When Ge2NbSi2Ti [C2, no. 5] is calculated with PBEsol, the mean distance from the Nb site to its 14 nearest neighbours is 2.883 Å. When 1T-platinum diselenide [P-3m1, no. 164] (-1.5% biaxial strain in the (0001) plane) is calculated with PBE+D3(BJ), the strain normal to the (0001) plane is 2.217 %. We ran PBEsol on akimotoite (magnesium metasilicate) [R-3, no. 148] (remark: without LO-TO splitting) and found that its top optical phonon is 776 cm⁻¹. In experiments on it, the highest zone-centre phonon is 802 cm⁻¹ (powder, 293 K, Raman spectroscopy). We ran PET-OMAD-S (machine-learned potential) on GaB4P5 [Cm] and found that its volume is 12.9 Å³ per atom. When titanium dioxide [C2/c, no. 15] is calculated with GFN1-xTB (tight binding) (remark: doubtful: it relaxed to a cell whose proportions differ from the given one's by over 8%), the volume is 13.7 Å³ per atom. Experimentally, TiO2 (P42/mnm) has a volume of 10.41 Å³/atom (diffraction). When CoCuIn [P63/mmc, no. 194] is calculated with PW91, the density of states within about 0.2 eV of the Fermi level is 0.609 states/eV per atom, the spin polarisation near the Fermi level is -35.20 % and the largest spin moment on one atom is 1.162 μB. When LaLiS8W2 [I-4, no. 82] is calculated with PBEsol, the hole mass (harmonic mean over directions) is 1.304 m_e. We ran PBEsol on B2 TiCu [Pm-3m] (started as P4/mmm) (remark: doubtful: it includes the strain energy of another functional's geometry) and found that its energy of formation is -0.02 eV per atom. In experiments on TiCu (P4/nmm), the formation enthalpy is -22.2 kJ/mol (powder, calorimetry). We ran PBEsol on RuW [P4/mmm, no. 123] (remark: without LO-TO splitting) and found that its top optical phonon is 214 cm⁻¹. We ran LDA on a sheet of ordered Zr0.5Ti0.5SnS4 (+3% biaxial strain in its plane) and found that its electron affinity is 6.60 eV. When AlAsIn2P2 [P3m1, no. 156] is calculated with revTPSS, the hole mass (harmonic mean over directions) is 0.168 m_e. When ordered GaTe0.5Se0.5 [P-6m2, no. 187] (P-6m2 order with 35% unlike pairs) is calculated with PET-OMAD-S+D3(BJ) (machine-learned potential), the shear modulus (Hill average) is 22.27 GPa, the Young's modulus (Hill average) is 55.62 GPa, the highest zone-centre vibration of the computed cell is 298.1 cm⁻¹ and the energy relative to the P3m1 order with 40% unlike pairs is -0.373 meV/atom.